Simulation summary

When the (11$\bar{2}$0) face of HfC (hafnium carbide) [P6$_3$mc] (5.7 Å film) is calculated with GGA-PBEsol (remark: doubtful: the gap is so narrow that the bands may be crossed or inverted), the theoretical E$_g$ is 0.09 eV. Experimentally, Si (Ia-3) has a band gap of 0.03 eV (far-infrared transmission). We ran WC on Si (silicon) [Ia$\bar{3}$] and found that its theoretical E$_g$ is 0.00 eV. We ran r2SCAN+rVV10 on an atomically thin sheet of NbBiSn$_2$O$_6$ [R3] (1 layer) and found that its theoretical E$_g$ is 3.04 eV. When the (100) face of KC [Immm] (7.0 Å film) is calculated with HSE03, the theoretical E$_g$ is 3.55 eV. We ran GGA-PBE on the (001) face of NiSeS [P2$_1$/c] (5.7 Å film) and found that its theoretical E$_g$ is 0.00 eV. When the (100) surface of Ga2NP [Pmn21] (7.0 Å film) is calculated with PW91, the theoretical E$_g$ is 1.97 eV. We ran vdW-DF-cx on an atomically thin sheet of ordered W$_{0.25}$Mo$_{0.75}$Se$_{0.25}$Te$_{1.75}$ [Pm] (1 layer) and found that its theoretical E$_g$ is 0.00 eV. We ran GGA-PBE on the (100) face of AlGaInAs$_3$ [Imm2] (4.2 Å film) and found that its theoretical E$_g$ is 1.43 eV. When Ti3GeO8 [C2/m] is calculated with GW (G0W0@PBE), the theoretical E$_g$ is 2.78 eV. Measurements on bulk InSe (P63/mmc) find a band gap of 1.34 eV (12 K, photoluminescence). When a sheet of beta-InSe [P63/mmc] (2 layers) is calculated with PBE+D3(BJ), the theoretical E$_g$ is 1.07 eV. As measured, bulk InAs (zinc blende, F-43m) has a band gap of 0.36 eV. When the (110) surface of zinc-blende InAs [F-43m] (17.2 Å film) is calculated with HSE06, the theoretical E$_g$ is 1.08 eV. In experiments on CrCl3 (2D monolayer of edge-sharing CrCl6 octahedra, R-3), the band gap is 2.68 eV (monolayer, film, 4.3 K, scanning tunnelling spectroscopy). We ran HSE06 on an atomically thin sheet of rhombohedral chromium(III) chloride (2 layers) and found that its theoretical E$_g$ is 3.93 eV.